Computed values

## AuPdSc₂ (space group Fm3̄m)
DFT-r2SCAN results
mean energy of a set of vacancies: 1.10 eV

## NiScAs (110) (space group F4̄3m)
the study of adsorption in HSE06 (starting from r2SCAN's structures) results
adsorption energy of H by HSE06: -1.23 eV

## Hf₂N₂Se (space group P3̄m1)
DFT-r2SCAN results
density: 10.29 g/cm³
cohesive energy: 6.85 eV/atom

## Al₂Ga₂Zn₁₁HgS₁₆Cl₄ (space group P4̄)
r2SCAN+rVV10 results
bulk modulus: 38 GPa

## Ag2Te2Se (space group R-3m)
r2SCAN+rVV10 results
energy of the cheapest swap of two unlike atoms: 0.65 eV

## CdTe (cadmium telluride)
mBJ results
calculated excess of the least direct gap over the band gap in mBJ: 0.00 eV

## Ir₅Co₂Mn (space group Amm2)
DFT-r2SCAN results
shear modulus: 129 GPa
Young's modulus: 334 GPa

## VSiO(PO4)2 (space group P-1)
r2SCAN+U results
shear modulus: 25 GPa
Young's modulus: 57 GPa

## RhGa₇O₁₁F₂ (space group C2/m)
DFT-HSE06 results
calculated least direct gap: 3.26 eV
calculated band gap with spin-orbit coupling: 3.16 eV

## MgBeSi2N4 (space group Pc), (210) surface
r2SCAN+rVV10 results
surface energy: 2.46 J/m²

## VMn₄N₅ (space group P4/nmm)
DFT-r2SCAN results
net moment: 0.00 μB per atom

## Zr12Co15Al32 (space group P4/mmm)
DFT-PBEsol results
energy of formation: -0.59 eV per atom

## Al₆ZnAs₄Se₄ (space group F4̄3m)
r2SCAN+rVV10 results
net moment: 0.00 μB per atom

## La2Au2In (space group P4/mbm), (201) surface
r2SCAN+rVV10 results
surface energy: 1.03 J/m²

## SnZnMgO₄ (space group I4̄2d)
DFT-r2SCAN results
net moment: 0.00 μB per atom

## Pd₆K₂Si (100) (space group Fm3̄m)
DFT-r2SCAN results
work function: 2.29 eV

## AlCd₂LiSiP₄ (space group C2)
DFT-HSE06 results
calculated least direct gap: 2.05 eV

## OsTe16S7O56 (space group Pm)
r2SCAN+rVV10 results
density: 4.85 g/cm³
energy above competing phases: 22 meV/atom
cohesive energy: 4.07 eV/atom

## CoSi2O5 (space group C2/m)
r2SCAN+U+rVV10 results
volume: 14.5 Å³ per atom

## OsSi2P4 (space group P1)
an optimally tuned hybrid (PBE-based) results
tuned share of exact exchange at short range: 9.1 %
spread of the Wannier function that it's tuned on: 2.43 Å²

## CdLi₆Ge₃Te₂Se₄S₄ (space group P1)
DFT-HSE06 results
calculated least direct gap: 2.17 eV
calculated band gap with spin-orbit coupling: 2.01 eV

## BiPO₄ (bismuth phosphate) (space group I4₁/a)
DFT-r2SCAN results
density: 7.16 g/cm³
cohesive energy: 4.88 eV/atom
experimental value: BiPO4 (P21/m): density 6.323 g/cm³

## Ta₁₀TiFeCa₈Tl₄O₃₉ (space group P1)
DFT-r2SCAN results
volume: 14.1 Å³ per atom

## Ni₃Co₇ (space group Amm2)
DFT-r2SCAN results
net moment: 1.51 μB per atom

## Li7VAs4 (space group C2/c)
r2SCAN+rVV10 results
bulk modulus: 41 GPa

## AgSbO₃ (silver antimonate) (space group P23), NSP calculation
DFT-r2SCAN results
volume: 13.7 Å³ per atom
experimental value: AgSbO3 (Fd-3m): volume 13.44 Å³/atom (298 K, diffraction)

## Pd₈NaCs₁₅I₁₆Cl₃₂ (110) (space group C2)
DFT-r2SCAN results
surface energy: 0.11 J/m²

## BaB₂O₄ (BBO) (space group R3̄), (0001) face
DFT-r2SCAN results
surface energy: 0.48 J/m²

## FeAs₃ (space group C2/c)
DFT-r2SCAN results
volume: 17.7 Å³ per atom

## SnLa (space group Cmcm)
DFT-r2SCAN results
shear modulus: 33 GPa
Young's modulus: 84 GPa

## NdAlO₃ (neodymium aluminate) (space group R3̄c)
DFT-HSE06 results
remark: 4f levels left out
calculated least direct gap: 5.84 eV

## Mo₃AgO₁₀ (space group P2/c)
r2SCAN+U results
energy of formation: -1.63 eV per atom